Calculated properties

compound; space group; case; functional; remark; result; measured
CdUSr2O6; Fm-3m, #225; -; PBEsol+U; doubtful; hole effective mass (harmonic mean over directions) 1.134 m0; -
C7H11NO5; P-1; -1% uniaxial strain along [010]; HSE06+D3(BJ); doubtful; hole effective mass (harmonic mean over directions) 6.492 m0; -
AgLa5S8; I-4, #82; (100)-plane biaxial strain: +0.8%; DFT-r2SCAN; doubtful; hole effective mass (harmonic mean over directions) 1.115 m0; -
PbHg2Te3; Cmc2_1, #36; -; DFT-r2SCAN; -; hole effective mass (harmonic mean over directions) 0.552 m0; -
tungsten diselenide; P-6m2, #187; at 8 GPa; AK13; -; hole effective mass (harmonic mean over directions) 1.095 m0; WSe2 (2H (Bernal-stacked) bilayer, P63/mmc): hole mass = 0.38 m_e (few layers, 2 layers, scanning SET compressibility)
Ge4SeTe3; Pm, #6; -; DFT (LDA); doubtful: the gap is so narrow that the bands may be inverted; hole effective mass (harmonic mean over directions) 0.137 m0; -
magnesite (magnesium carbonate); -; -; vdW-DF2; -; hole effective mass (harmonic mean over directions) 3.123 m0; -
Zn5Hg2S5Se2; R3m, #160; (0001)-plane biaxial strain: -0.8%; DFT-r2SCAN; -; "hole effective mass (harmonic mean over directions) 0.429 m0; E(ε) − E(0) 1.165 meV per atom; mean in-plane normal stress in the tension-positive convention -0.986 GPa"; -
C18H10Cl2O2S2; P-1, #2; at 3 GPa; r2SCAN+D4; doubtful; hole effective mass (harmonic mean over directions) 3.098 m0; -
ScInO3; P2/m; -; mBJ; doubtful; hole effective mass (harmonic mean over directions) 3.863 m0; -
YSb2O4Cl; P4/mmm; -; r2SCAN+SOC; -; hole effective mass (harmonic mean over directions) 0.723 m0; -
ZnCa2O3; Immm, #71; -; TM; doubtful; hole effective mass (harmonic mean over directions) 1.422 m0; -
C8H12N4; P-1, #2; -; r2SCAN+D3(BJ); doubtful; hole effective mass (harmonic mean over directions) 7.833 m0; -
xenon difluoride; I4/mmm, #139; -0.75% axial strain in the [001] direction; mBEEF; -; hole effective mass (harmonic mean over directions) 2.015 m0; -
SrSiV2O8; P-3m1, #164; -; DFT-r2SCAN; doubtful: the cell's symmetry or starting geometry may have kept it from a lower structure; hole effective mass (harmonic mean over directions) 1.790 m0; -
SnTl2Br6; Fm-3m, #225; -; DFT-PBEsol; doubtful; hole effective mass (harmonic mean over directions) 1.034 m0; -